- CuPt₂TiO₇ [P1̄], temperature: 300: Boltzmann equation in r²SCAN+U (remark: without scattering by spins) isotropically averaged lattice contribution to the thermal conductivity at 300 K (DFT+U, r2SCAN functional) 10.8 W/(m·K), r2SCAN+U BTE phonon thermal conductivity κph in the direction of poorest heat conduction at 300 K 8.17 W/(m·K), lattice thermal conductivity anisotropy κ_max/κ_min at 300 K (r2SCAN+U, BTE) 1.58
- MnP-type nickel monosilicide: r2SCAN meta-GGA calculated density 6.06 g/cm^3, energy relative to the most stable decomposition products -29 meV/atom, E_coh 5.12 eV/atom, density of states at the Fermi level 0.25 per eV per atom [experiment: density 5.927 g/cm³ (X-ray)]
- HfSi2As2S2 [P-3m1], temperature: 300: r²SCAN+D4 largest principal value of the lattice thermal conductivity tensor at 300 K from r²SCAN with van der Waals interactions 48.1 W/(m·K), average LTC at 300 K excluding isotope scattering, from r2SCAN Boltzmann transport calculations 32.97 W/(m·K), Γ_4ph/Γ_total of heat-carrying phonons at 300 K (r2SCAN, BTE) 11.9 %, phonon MFP at 50% of cumulative κL at 300 K from the Boltzmann transport equation with r2SCAN 157.6 nm, lattice contribution to the thermal conductivity along a at 300 K (Boltzmann transport, r2SCAN functional) 48.07 W/(m·K), phonon thermal conductivity along b at 300 K from r²SCAN Boltzmann transport calculations 48.07 W/(m·K)
- Nb₂Mo₂O₁₁ [P1̄]: Meep, on r²SCAN+U with the gap of HSE06 wire-grid PER at 248 nm 26.5 dB, pass-axis transmittance of the wire grid at 248 nm 45 %
- Fe₂NiPt [P4/mmm]: r2SCAN meta-GGA maximum local magnetic moment 3.13 Bohr magnetons, magnetization 1.65 T, absolute spin polarisation at the Fermi level 51 %, energy gain of the FM state over the most stable alternative spin configuration 103 meV per magnetic atom [experiment: Fe2NiPt (L1_0, P4/mmm): saturation magnetisation 1.66 T (film on MgO, nominal 25 at.% Ni, SQUID magnetometry)]
- ZnBeSi₂N₄ [I4̄]: r2SCAN meta-GGA lattice contribution to the thermal conductivity along a at 300 K (Boltzmann transport, r2SCAN functional) 48.90 W/(m·K), phonon thermal conductivity along b at 300 K from r²SCAN Boltzmann transport calculations 48.90 W/(m·K), phonon thermal conductivity along the c axis at 300 K from r2SCAN Boltzmann transport calculations 61.21 W/(m·K), phonon MFP at 50% of cumulative κL at 300 K from the Boltzmann transport equation with r2SCAN 235.6 nm, average LTC at 300 K excluding isotope scattering, from r2SCAN Boltzmann transport calculations 58.30 W/(m·K), Γ_4ph/Γ_total of heat-carrying phonons at 300 K (r2SCAN, BTE) 2.3 %
- Li₂AgIn₂AlTe₆ [I4̄2d]: r2SCAN meta-GGA compression modulus 32 GPa
- Fe₆GeTe₆S₂ [C222]: r2SCAN meta-GGA calculated E_gap 0.1 eV
- CdGe2Te2Br2 [P-3m1], carriers: holes, per-atom: 0.05: r2SCAN meta-GGA r2SCAN superconducting transition temperature at a doping of 0.05 holes per atom 0.0 K, anisotropic Tc at a doping of 0.05 holes per atom (r2SCAN) 0.0 K, r2SCAN electron-phonon coupling constant λ at a doping of 0.05 holes per atom 0.18, logarithmic average phonon frequency ω_log at 0.05 holes per atom in r2SCAN 7.7 meV
- OsMo₂Te₄ [P1̄], temperature: 300, grain: 20: r²SCAN+rVV10 κL along the highest-κ direction at 300 K (r2SCAN, BTE) 7.90 W/(m·K), average LTC at 300 K excluding isotope scattering, from r2SCAN Boltzmann transport calculations 7.58 W/(m·K), Γ_4ph/Γ_total of heat-carrying phonons at 300 K (r2SCAN, BTE) 1.8 %, phonon MFP at 50% of cumulative κL at 300 K from the Boltzmann transport equation with r2SCAN 161.3 nm, lattice contribution to the thermal conductivity along a at 300 K (Boltzmann transport, r2SCAN functional) 7.40 W/(m·K), phonon thermal conductivity along b at 300 K from r²SCAN Boltzmann transport calculations 7.46 W/(m·K)
- CaNi₂O₄ [P2/c]: r2SCAN meta-GGA G 34 GPa, elastic modulus (E) 95 GPa
- Mn₃CoPd₂ [P3̄m1]: r2SCAN meta-GGA magnetization M 2.3 Bohr magnetons per atom
- Nb6IrAl [Pm-3]: linear response in r²SCAN dimensionless e-ph coupling constant 0.66
- Mg₂NiO₃ [P3̄m1], temperature: 300: Boltzmann equation in PET-OMat, on a structure that the potential relaxed and DFT didn't (remark: without scattering by spins) MLIP-BTE κl ∥ b at 300 K 21.76 W/(m·K), c-axis lattice thermal conductivity at 300 K from the Boltzmann transport equation with a machine-learned potential 14.64 W/(m·K)
- Nb₂Ni(332) surface [I4/mcm], non-spin-polarized: r2SCAN meta-GGA WF 4.2 eV
- UCdPN [P4/nmm]: HSE06 hybrid DFT calculated smallest direct gap 0.51 eV
- Sn₁₁GeSe₂₄ [P3̄m1]: r2SCAN meta-GGA compression modulus 38 GPa
- scandium niobate [I4₁md]: r2SCAN meta-GGA calculated smallest direct gap 3.32 eV [experiment: ScNbO4 (monoclinic wolframite-type, P2/c): band gap 4.8 eV (powder, UV-vis diffuse reflectance)]
- zinc silicon arsenide [P4̄2c], temperature: 300: Boltzmann equation in r²SCAN+rVV10 r²SCAN+rVV10 κl,avg at T = 300 K 21.5 W/(m·K), smallest principal value of the lattice thermal conductivity tensor at 300 K from the Boltzmann transport equation with r²SCAN 21.17 W/(m·K), max/min LTC anisotropy at 300 K (DFT-r2SCAN + BTE) 1.02, mean fractional phonon linewidth at T = 300 K from r²SCAN Boltzmann transport calculations 0.47 % [experiment: ZnSiAs2 (I-42d): thermal conductivity 14 W/(m K) (300 K)]
- Ru₂TiSn [I4/mmm]: r²SCAN+rVV10 G 125 GPa, elastic modulus (E) 317 GPa
- patrónite (vanadium tetrasulfide), (111̄)-oriented surface: r²SCAN+rVV10 ionization potential (IP) 5.3 eV
- Mn2TiO6 [P-31m]: r²SCAN+U magnetization M 0.0 Bohr magnetons per atom
- Li₁₉Cu₂Zn₃Si₈ [P4̄], pH: 7: a Pourbaix diagram (r²SCAN, with tabulated energies of ions and oxides) Pourbaix decomposition energy at pH 7 and 1.23 V 4.89 eV/atom, mole fraction of constituent elements other than O and H leached or evolved as gas at 1.23 V, pH 7 94 %, volume ratio of oxygen-containing solid products to the parent phase at pH 7 and 1.23 V 0.1
- CsGaSCl₂ [Pnma], temperature: 300: Boltzmann equation in the hybrid HSE06 phonon ⟨Γ/ω⟩ at 300 K (HSE06, BTE) 13.89 %